{"compound": "sodium iron zinc fluoride (Na3Fe2ZnF9)", "space_group": "No. 123", "method": "PBE+U", "a [Å]": 4.135, "unit-cell edge length c [Å]": 12.10}
{"compound": "Si2GeO6", "space_group": "No. 21", "system": "under biaxial strain of +1% in the (010) plane", "method": "DFT (r2SCAN)", "strain energy per atom [meV per atom]": 1.523, "⟨σ∥⟩ (tension positive) [GPa]": 1.885}
{"compound": "ScCu2InO4", "space_group": "C2/m", "system": "+3% biaxial strain in the (010) plane, other dimensions held", "method": "DFT (r2SCAN)", "effective mass of electrons [m_0]": 0.50}
{"compound": "Pt2Si3C3Sn2", "space_group": "P3m1", "system": "on the lattice of Ge2Si3C3Sn2", "method": "rVV10", "mean nearest-neighbour distance [Å]": 2.173, "mean first-shell distance ⟨R⟩ for the Pt site [Å]": 2.526}
{"compound": "nickel bromide (NiBr2)", "system": "2D form", "method": "PBEsol+U", "remark": "without LO-TO splitting", "highest Γ-point phonon frequency [1/cm]": 235}
{"compound": "Fe3Pt2Ni3", "space_group": "Pmmm", "method": "DFT (PBEsol)", "magnetization M [μB per atom]": 1.38}
{"compound": "TaW intermetallic", "space_group": "No. 65", "method": "DFT (PBE)", "a [Å]": 3.240, "b lattice parameter [Å]": 4.616, "unit-cell edge length c [Å]": 4.558, "density ρ [g/cm^3]": 17.77, "mean nearest-neighbour distance [Å]": 2.796, "minimum W–neighbor distance d_min [Å]": 2.796}
{"compound": "SiGe", "space_group": "No. 44", "system": "under biaxial strain of -0.75% in the (100) plane", "method": "GFN1-xTB (tight binding)", "remark": "without LO-TO splitting", "highest Γ-point phonon frequency [1/cm]": 420, "lab value": "Si0.5Ge0.5 (diamond-type random alloy, Fd-3m): highest zone-centre phonon 490 cm⁻¹ (film, 300 K, Raman scattering)"}
{"compound": "gadolinium palladium boride (GdPd4B4)", "space_group": "No. 137", "method": "PBE+U", "E_form [eV/atom]": -0.28}
{"compound": "GeSiO4", "space_group": "No. 82", "system": "(110) biaxial strain, ε∥ = +1.5%, ε⊥ = 0", "method": "DFT (PBE)", "mean nearest-neighbour distance [Å]": 1.669, "min. Ge–1NN distance [Å]": 1.772, "longest Ge bond length in the first coordination shell [Å]": 1.772}
{"compound": "Li3TaSe2Te2", "space_group": "Cc", "method": "DFT (PBE)", "remark": "doubtful: it includes the strain energy of another functional's geometry", "ΔE vs. Cmm2 order [meV per atom]": 1.208}
{"compound": "rubidium gold selenide (RbAu3Se2)", "space_group": "No. 164", "method": "HSE06@PBE", "calculated min. direct gap [eV]": 2.648}
{"compound": "tungsten molybdenum sulfide (W3MoS8)", "space_group": "No. 187", "system": "+0.75% [1-100]/[0001] shear strain", "method": "HSE06@PBE", "calculated energy gap [eV]": 1.30, "lab value": "Mo0.25W0.75S2 (alloy, P63/mmc): band gap 2.27 eV (1 layer, 300 K, scanning tunnelling spectroscopy)"}
{"compound": "grattarolaite (Fe3PO7)", "method": "DFT (r2SCAN)", "remark": "not the ground state", "cell volume per atom [Å³ per atom]": 11.8, "lab value": "volume 11.54 Å³/atom (diffraction)"}
{"compound": "barium tin titanium oxide (Ba3SnTi2O9)", "space_group": "No. 123", "system": "at a pressure of 16 GPa", "method": "MACE-MPA-0 (machine-learned potential)", "cell volume per atom [Å³ per atom]": 12.5}
{"compound": "MoSeTe", "space_group": "No. 164", "system": "under biaxial strain of +1.5% in the (0001) plane", "method": "rev-vdW-DF2", "lattice strain Δd/d0 of the (0001) planes [%]": -0.726}